InGaZnO4 (space group R3m), -1.6% biaxial strain in the (0001) plane by r2SCAN+rVV10 -> mean electron effective mass 0.23 electron masses [measured: unstrained InGaZnO4 (amorphous): electron mass = 0.34 m_e]
Ga₃PSb₂ (space group Imm2, no. 44), -2.4% biaxial strain in the (010) plane by MACE-MPA-0 (machine-learned potential) -> volume 25.5 Å³ per atom
Y₂Sc₅InN₈ (space group C222, no. 21) by SCAN -> hole mass (harmonic mean over directions) 0.401 m_e
HfTiS₆, nanosheet, +2% biaxial strain in its plane by LDA (remark: doubtful) -> electron affinity 5.44 eV
InGa₂N₃ (space group C222, no. 21) by PET-OMat-S (machine-learned potential) -> energy relative to the I-4m2 order 1.829 meV/atom
Pt₃PdSi₂ (space group Amm2, no. 38), +2% biaxial strain in the (010) plane by MACE-MPA-0 (machine-learned potential) -> energy relative to the unstrained cell 5.856 meV/atom, mean in-plane stress, positive in tension 1.537 GPa
NbCrB₇C (space group Pm, no. 6), on the lattice of VCrB7C by PBEsol -> mean distance to the nearest neighbour 1.758 Å, mean distance from the Nb site to its 12 nearest neighbours 2.215 Å
ZrNb5N6 (space group Cmmm), at 6 GPa by PBE -> density of states within about 0.4 eV of the Fermi level 0.450 states/eV per atom
SiH (space group P3̄m1, no. 164), -1% biaxial strain in the (0001) plane by HSE06@PBE -> calculated smallest direct gap 2.949 eV
Sr₂FeI₆ (space group Fm3̄m, no. 225) by PBEsol -> calculated smallest direct gap 0.491 eV
nickel bismuthide (NiBi) (space group P6₃/mmc, no. 194), on the lattice of NiSb by PBEsol -> density of states within about 0.2 eV of the Fermi level 0.522 states/eV per atom, mean Fermi velocity 6.998 10⁵ m/s, largest spin moment on one atom 0.000 μB
Co₂Ni₂GeSi₃ (space group Pm, no. 6), +1.5% biaxial strain in the (001) plane by PBEsol -> calculated band gap 0.00 eV
InGa₂Al₂As₅ (space group Cm, no. 8), -2% biaxial strain in the (001) plane by r2SCAN -> longest distance from Ga to its first shell of neighbours 2.456 Å, strain normal to the (001) plane 1.538 %
CoPd (space group Pmm2), no spin by PBE (remark: doubtful: it includes the strain energy of another functional's geometry) -> energy relative to the ferromagnetic start 459.5 meV per Co atom
W₂CO (space group Cc, no. 9), at 6 GPa by PBE -> lattice constant a 5.719 Å, lattice constant b 9.974 Å, lattice constant c 5.888 Å, density 15.65 g/cm³, mean distance to the nearest neighbour 2.158 Å, shortest distance from O to its first shell of neighbours 2.163 Å
PbZrO₂Se (space group P4mm, no. 99), -2% biaxial strain in the (100) plane by LDA -> mean electron effective mass 0.60 electron masses
MoSi2-type OsAl₂, -0.8% biaxial strain in the (001) plane by PBEsol -> lowest optical phonon at the zone centre (negative if imaginary) 256.7 cm⁻¹
barium peroxide (BaO₂) (space group Pnma, no. 62) by HSE06@PBE -> calculated band gap 5.23 eV
zinc metastannate (ZnSnO₃) (space group R32, no. 155) by SevenNet-l3i5 (machine-learned potential) -> shear modulus (Hill average) 48.63 GPa, Young's modulus (Hill average) 131.8 GPa, elastic constant C11 241.9 GPa, elastic constant C12 136.7 GPa, elastic constant C13 95.28 GPa, elastic constant C33 227.8 GPa
tetragonal TlS (space group I4/mcm) by LDA -> volume 24.2 Å³ per atom [measured: volume = 25.76 Å³/atom (diffraction)]
Mg₃PSb (space group P3m1, no. 156), at 6 GPa by RPBE -> calculated band gap 0.67 eV
K₄ZnAsP (space group R3m, no. 160), -1.5% uniaxial strain along [11-20] by MACE-MPA-0 (machine-learned potential) -> energy relative to the unstrained cell 0.613 meV/atom, uniaxial stress, positive in tension -0.366 GPa
HfVO₄ (space group R3̄m, no. 166) by MACE-MPA-0 (machine-learned potential) -> shear modulus (Hill average) 89.27 GPa, Young's modulus (Hill average) 240.3 GPa, elastic constant C11 390.6 GPa, elastic constant C12 188.5 GPa, elastic constant C13 214.0 GPa, elastic constant C33 330.4 GPa
Rb₄ZrSe₄ (space group P4̄3m, no. 215), on the lattice of Rb4TiSe4 by PBEsol -> calculated smallest direct gap 2.775 eV